* Al3 N1 P2 (space group P3m1): PET-OMAD-S (machine-learned potential) elastic stiffness c44 40.33 GPa, Poisson's ratio (Voigt–Reuss–Hill average) 0.307, theoretical Vickers hardness (H<sub>v</sub>, empirical model) 6.598 GPa, polycrystalline longitudinal sound velocity 7.801 km/s, shear sound speed (polycrystalline) 4.115 km/s, Debye temperature (elastic) 534.5 K
* L10 PtZn: DFT-r2SCAN elastic stiffness c13 167.4 GPa, elastic stiffness c33 235.6 GPa, elastic stiffness c44 85.47 GPa, free-carrier plasma energy averaged over all directions 7.627 eV, intraband plasma frequency ω<sub>p</sub> (E ∥ ab) 6.856 eV, c-axis unscreened plasma energy 8.972 eV
* B1 zinc oxide, at 12 GPa: rigid-ion Morse (force field) volume 9 Å3/atom; vs lab value: ZnO (P63mc) at ambient pressure: volume 11.90 Å³/atom (293 K, diffraction)
* cubic Laves phase LaIr<sub>2</sub>: PW91 (remark: doubtful) density of electronic states g(E) within roughly 0.2 eV on either side of the Fermi level 0.511 states/eV per atom
* tetragonal rutile tin dioxide, (001) in-plane biaxial strain of -3%: DFT (LDA) volume 11 Å3/atom; vs lab value: unstrained SnO2 (P42/mnm): volume 11.92 Å³/atom (diffraction)
* C3 Hf1 Ta2 (space group P-3m1): AM05 density of electronic states g(E) within roughly 0.2 eV on either side of the Fermi level 0.265 states/eV per atom
* wurtzite cadmium oxide (space group P6<sub>3</sub>mc): PET-OMAD-S (machine-learned potential) volume 16 Å3/atom; vs lab value: CdO (Fm-3m): volume 12.94 Å³/atom (diffraction)
* Mo1 Ta1 W2 (space group P4/mmm): DFT-PBEsol (remark: without LO-TO splitting) maximum zone-center phonon frequency (no LO-TO splitting) 235 cm-1
* AlBAs2 (space group R3m): DFT-PBEsol (remark: without LO-TO splitting) maximum zone-center phonon frequency (no LO-TO splitting) 632 cm-1
* Be1 Se1 Te1 Zn1 (space group P3m1), (0001) in-plane biaxial strain of -1%: HSE06+D3(BJ) computed direct band gap 2.460 eV
* indium nitride (space group Cmc2<sub>1</sub>): PET-OMAD-S (machine-learned potential) volume 16 Å3/atom; vs lab value: InN (P63mc): volume 15.39 Å³/atom (diffraction)
* B3 aluminum antimonide: PBE+SOC volume 30 Å3/atom; vs lab value: volume 28.86 Å³/atom (diffraction)